DFT results

FeCo₄Ga₃ in #123 was studied in SOGGA11, where its theoretical band gap equals 0.00 eV. Within HSEsol, Ag₃CuSe₂ in #166 is found to have a theoretical band gap of 2.20 eV. Within vdW-DF2, Sn₅S₃Se₂ in #71 (constrained to the Pb₅S₃Se₂ lattice) is found to have a theoretical band gap of 0.00 eV. Measurements on SnS0.60Se0.40 (alloy, Pnma) find a band gap of 1.13 eV (nanostructure, diffuse reflectance). Within revTPSS, TiPd₃ in #59 is found to have a theoretical band gap of 0.00 eV. Within DFT-HSE06, LiAgAl₂Sn₂Se₈ in #44 (+1.5% strain applied along the [001] axis) is found to have a theoretical band gap of 0.83 eV. Mg₂CdY₃Cu₃ in #38 (-0.75% equibiaxial strain in (001)) was studied in HISS, where its theoretical band gap equals 0.00 eV. Within evGW0@r2SCAN, BaPtS₃ in #194 is found to have a theoretical band gap of 1.91 eV. NaSrRhF₆ in #149 (+2.4% equibiaxial strain in (0001)) was studied in DFT-HSE06, where its theoretical band gap equals 4.64 eV. Mn2AlGaN in P4/mmm was studied in r2SCAN-L, where its theoretical band gap equals 0.00 eV. Within DFT-r2SCAN, HfIrSi in Pnma is found to have a theoretical band gap of 0.00 eV. Measurements on it find a band gap of 0 eV (C37 (Co2Si type), a metal, no gap). Within DFT-HSE06, Pd5ZnBi in P4/mmm (+3% biaxial strain in the (001) plane) is found to have a theoretical band gap of 0.00 eV. Within HSE12s, W2TiMoS8 in P3m1 (remark: doubtful: so small a gap may close between the k-points) is found to have a theoretical band gap of 0.07 eV. Y₂AsBi in #123 (constrained to the Y₂AsSb lattice) was studied in sX-LDA, where its theoretical band gap equals 0.00 eV. Within HSE06+D3, C₄H₂₀B₄Cl₂N₂O₆ in #2 (ε = +2.4% along [010], all other strain components zero) is found to have a theoretical band gap of 5.42 eV. Sn₂H₂Cl₄ in #14 was studied in DFT-HSE06, where its theoretical band gap equals 4.36 eV. Within DFT-PBEsol, Sn3Se2Te in P-3m1 (on the lattice of Ge3Se2Te) is found to have a theoretical band gap of 0.00 eV.